DFT results

ZnTe (F-43m), (110) surface, 10.7 Å film | DFT-HSE06 | calculated lowest direct bandgap 2.615 eV; vs expt.: bulk ZnTe (cubic, F-43m): band gap = 2.26 eV (300 K)
3R-molybdenum disulfide (R3m), isolated sheet, layer number N = 1 | HSE06@PBE (remark: doubtful: the step to a band edge, which was taken from another method's bands, may not hold here) | calculated lowest direct bandgap 2.445 eV
GeSiO4 (I41md), (110) surface, 4.4 Å film | HSE06@PBE | calculated lowest direct bandgap 4.821 eV
InN (indium nitride), (10-10)-oriented slab, thickness ≈ 12 Å, Ga substituted for the outermost In | PBE0@PBE | calculated lowest direct bandgap 1.468 eV
β-sodium disulfide, (11-20)-oriented surface, 6.7 Å thick | DFT-r2SCAN | calculated lowest direct bandgap 1.682 eV
In2Ga4SeS5 (Cm), isolated sheet, layer count 2 | PBE0@PBE | calculated lowest direct bandgap 3.067 eV
YScInN3 (P3m1), (11-20)-oriented surface, 10.1 Å thick | DFT-HSE06 | calculated lowest direct bandgap 1.877 eV
ordered Mg0.5Cd0.5Te (R3m), (11-20)-oriented surface, 9.3 Å thick | DFT-HSE06 | calculated lowest direct bandgap 2.631 eV
ordered Sn0.5Ge0.5Se0.5Te0.5 (R3m), (11-20)-oriented surface, 4.2 Å thick | DFT (LDA) | calculated lowest direct bandgap 0.863 eV
Ta2O5 (tantalum pentoxide) (Cmmm), (010)-oriented surface, 6.5 Å thick | PBE0@PBE | calculated lowest direct bandgap 5.455 eV; vs expt.: bulk Ta2O5 (Amm2): band gap = 4.0 eV (powder, diffuse reflectance)
Al2GaP2As (P3m1), (11-20)-oriented surface, 3.9 Å thick | HSE06@PBE | calculated lowest direct bandgap 2.881 eV
ZnSnO3 (zinc metastannate) (C2/m), (001)-oriented surface, 12.0 Å thick | HSE06@PBE | calculated lowest direct bandgap 2.987 eV; vs expt.: bulk ZnSnO3 (R-3): optical gap = 3.7 eV (at an unstated temperature, by optical absorption)
ordered AlP0.5As0.5 (R3m), (11-20)-oriented surface, 5.9 Å thick | DFT-PBE | calculated lowest direct bandgap 0.313 eV
K4SeTe (R-3m), (11-20) surface, 8.3 Å film | PBEsol+D3(BJ) | calculated lowest direct bandgap 1.727 eV
RuTe2 (Pa-3), (001) surface, 9.7 Å film | PBE0@PBE | calculated lowest direct bandgap 1.766 eV
brookite titanium dioxide (Pbca), (010)-oriented surface, 13.8 Å thick | DFT-HSE06 | calculated lowest direct bandgap 3.793 eV; vs expt.: bulk TiO2 (brookite, Pbca): band gap = 3.0 eV